rhombohedral GaInS3 in R3c, No. 161, (11-20)-oriented surface, 9.5 Å thin film; PET-OMat-S (machine-learned potential); surface energy σ 0.2 J/m^2
rock salt NY in Fm-3m, No. 225; PET-MAD-S 1.6 (machine-learned potential); average volume per atom 15 Å³ per atom; vs experiment: volume = 14.50 Å³/atom (diffraction)
Heusler TiCo2Sn in Fm-3m; PBE (remark: doubtful); electronic density of states near the Fermi level (within about 0.2 eV) 0.356 states/eV per atom
tetragonal BaO4Te in I4_1/a, No. 88; PBEsol; ΔH_f -1.8 eV per atom
RuCo2 in P-3m1; PBE (remark: doubtful); magnetization M 1.0 μ_B/atom
Ba2AgSb in Fm-3m, (110) surface, 8.7 Å film; PBEsol; valence band maximum below the vacuum level 2.9 eV
trigonal S2Se2TaW in P3m1, No. 156, Br replacing Se (BrSe) (next to 3 W), substitution level 1/8; LDA (remark: doubtful: the average over energy may be far from the value at the Fermi level itself, and can even change the other way); electronic density of states near the Fermi level (within about 0.4 eV) 0.374 states/eV per atom
rhombohedral CCrNTi in R3m, No. 160, (11-20)-oriented surface, 7.4 Å thin film; PBEsol (remark: not the ground state); calculated VBM–CBM gap 0.0 eV
rhombohedral AlInO3 in R3c, No. 161; r2SCAN; average volume per atom 10 Å³ per atom
Zr2SiGe in Pmn21, (100) surface, 9.6 Å film; LDA (remark: doubtful: it includes the strain energy of another functional's geometry); surface energy σ 2.0 J/m^2
Na4PdPtAs4 in C2/m; PBE; ΔH_f -0.4 eV per atom
CoIr, film, in (001) orientation,, roughly 9 Å in thickness, a {311} face of the cubic parent, outermost iridium substituted with platinum; PBEsol (remark: doubtful); electronic density of states near the Fermi level (within about 0.2 eV) 1.503 states/eV per atom
YLuSi2O7 in C2; r2SCAN; crystallographic density D_x 5.089 g/cm3; mean NN distance 1.737 Å; lattice parameter a 6.829 Å; b 8.915 Å; cell length c 4.733 Å; conventional-cell β 101.9 degrees
tetragonal Mg3O5Zn2 in I4/mmm, No. 139, In replacing Zn (InZn), dopant: In, 25%; PBEsol; calculated energy separation between the highest filled and lowest empty states 0.000 eV
hexagonal C2NbTa in P-6m2, No. 187, neutral Ta interstitial (Ta_i), 32-site supercell; LDA; electronic density of states near the Fermi level (within about 0.4 eV) 0.384 states/eV per atom
orthorhombic Co2MnNi in Pmm2, No. 25, (110)-oriented surface, 4.1 Å thin film; r²SCAN+rVV10; work function φ 4.7 eV
Bh-ordered CoPt; PBEsol; lattice parameter a 2.680 Å; cell length c 4.210 Å; crystallographic density D_x 16.11 g/cm3; mean NN distance 2.612 Å; closest atom–atom distance 2.612 Å; vs experiment: CoPt (P4/mmm): density = 15.5 g/cm³
hexagonal HfN2W in P-6m2, No. 187; r2SCAN; lattice parameter a 2.931 Å; cell length c 5.891 Å
trigonal PtS2Se2Sn in P3m1, No. 156, Cl replacing S (ClS) (site 2 of 2), substitution level 1/8; PBE+D3(BJ) (remark: doubtful); total spin moment per cell 0.298 μ_B; maximum atom-resolved spin moment 0.027 μ_B
orthorhombic B4YZr in Immm, No. 71; SevenNet-0 (machine-learned potential); bulk modulus B 194 GPa
alpha-B3BiO6, neutral missing O atom (VO) (site 3 of 3), 30-site supercell; r2SCAN; average nearest-neighbor outward relaxation at the defect site -0.313 Å; largest atomic shift in the host crystal 0.428 Å
Al3InN4 in P-43m, Zn substituting for In, 1 in 4; PBE; energy of substitution 1.0 eV
GaAl2As2P in Cm; PBE; closest atom–atom distance 2.388 Å
GaAlSbAs in Pm; PBE; average nearest-neighbor distance around Sb (CN = 4) 2.652 Å; average nearest-neighbor distance around As (CN = 4) 2.530 Å